Calculated properties

Calculations on 2H delafossite AgAlO₂ with MS2 yield a volume of 11.0 Å³ per atom. When it is measured, the volume is 11.09 Å³/atom (diffraction). Calculations on Sr2NaAuO4 [P4/mmm] with SevenNet-l3i5 (machine-learned potential) (remark: without LO-TO splitting) yield a highest zone-center phonon of 595 cm⁻¹. Calculations on trigonal Ca₃Sc₃Si₂TaO₁₄ [#150] with HSE06 yield a calculated smallest direct gap of 6.309 eV. With rev-vdW-DF2, we obtain for VTe3 [Cmcm] (at 0.5 GPa) a density of states within about 0.2 eV of the Fermi level of 0.529 states/eV per atom. Calculations on tetragonal Mn₂GeSe₄ [#121] with MACE-MPA-0 (machine-learned potential) yield a bulk modulus of 22 GPa. Calculations on Co3Ni2Cu2 [R3m] (at 3 GPa) with r2SCAN yield a volume of 10.7 Å³ per atom. With HSE06, we obtain for Sc3RuIr2Al3 [P-62m] (remark: doubtful) a density of states within about 0.2 eV of the Fermi level of 0.587 states/eV per atom. Calculations on orthorhombic C₈O₄Se₂ [#58] (at 2 GPa) with HSE06+D3 yield a calculated smallest direct gap of 1.983 eV. Calculations on orthorhombic AgMnTiS₄ [#74] with MACE-MPA-0 (machine-learned potential) yield a bulk modulus of 68 GPa. Calculations on cubic ScIr₂Ga [#225] with r2SCAN yield a density of states within about 0.2 eV of the Fermi level of 0.095 states/eV per atom, a shear modulus (Hill average) of 104.0 GPa, a Young's modulus (Hill average) of 268.3 GPa, an elastic constant C11 of 331.8 GPa, an elastic constant C12 of 153.5 GPa and an elastic constant C44 of 115.3 GPa. Calculations on orthorhombic V₂MoSn [#40] (+0.75% biaxial strain in the (010) plane) with BEEF-vdW (remark: doubtful: the average over energy may be far from the value at the Fermi level itself, and can even change the other way) yield a density of states within about 0.2 eV of the Fermi level of 0.657 states/eV per atom. With GLLB-SC, we obtain for Br3F [Cmc21] (at 6 GPa) a hole mass (harmonic mean over directions) of 1.482 m_e. Calculations on tetragonal FeRh₃Al₂ [#123] (-1.6% biaxial strain in the (001) plane) with LDA yield an energy relative to the unstrained cell of 5.712 meV/atom and a mean in-plane stress, positive in tension of -4.366 GPa. With PBEsol+DMFT, we obtain for tetragonal V₅Se₂ [#139] a largest lasting moment of a d shell in the paramagnet of 0.328 μB, a largest instantaneous moment of a d shell of 1.935 μB and a mass enhancement of the quasiparticles of 1.346. With LDA (VWN), we obtain for Ta4Ti5 [I4/mmm] a calculated band gap of 0.00 eV. Calculations on tetragonal ZrPd₄Au₄ [#139] with PET-OMat-S (machine-learned potential) yield a shear modulus (Hill average) of 46.86 GPa, a Young's modulus (Hill average) of 127.0 GPa, an elastic constant C11 of 227.3 GPa, an elastic constant C12 of 99.14 GPa, an elastic constant C13 of 120.8 GPa and an elastic constant C33 of 184.6 GPa. Calculations on cubic Rb₂MnI₆ [#225] with PBEsol+DMFT yield a calculated band gap of 0.45 eV. With r²SCAN+rVV10, we obtain for triclinic AgHg₂GaSe₂S₂ [#1] a calculated smallest direct gap of 0.267 eV. With PBEsol, we obtain for tetragonal Y₂PdMn₃Sn₄ [#115] a formation energy of -0.20 eV per atom. With HSE06, we obtain for rhombohedral Mg₂HfGeO₆ [#146] (+2.4% uniaxial strain along [0001]) a calculated band gap of 5.81 eV. With MACE-MPA-0 (machine-learned potential), we obtain for cubic MgErIr₄ [#216] a lowest optical phonon at the zone centre (negative if imaginary) of 47.25 cm⁻¹. With r²SCAN+rVV10, we obtain for trigonal TaSn₂S₃Se₃ [#156] (remark: doubtful: it includes the strain energy of another functional's geometry) a formation energy of -0.66 eV per atom. Calculations on CuV2O6 [P-1] (-2% uniaxial strain along [001]) with HISS yield a magnetic moment of 0.11 μB per atom. With LDA, we obtain for TiPt2S6 [P-31m] a hole mass (harmonic mean over directions) of 0.533 m_e.